First-principles data

crystal & symmetry & case & method & result & experiment \\
\hline
MoIr2Co & Cmcm & +1.5% biaxial strain in the (001) plane, other dimensions held & DFT (PBEsol) & DOS within ~0.2 eV of EF 0.901 states/eV per atom; energy difference ΔE with respect to the unstrained lattice 14.01 meV per atom; avg. in-plane stress (+ = tension) 10.97 GPa & - \\
CaCd2S3 & C2/m & - & HSE12 & polycrystalline transverse sound velocity 2.706 km s⁻¹; Debye temperature ΘD from the average sound velocity 325.3 K & - \\
NaSrHfNbO6 & F-43m & +3% biaxial strain in the (001) plane, other dimensions held & DFT (PBEsol) & me* 0.51 m0 & - \\
chalcopyrite ZnSnAs2 & - & +2.4% uniaxial strain along [110] & r2SCAN50 & calculated band gap 2.6 eV & unstrained ZnSnAs2 (I-42d): band gap = 0.7 eV (polycrystal, thermal gap from Arrhenius slope of high-temperature conductivity) \\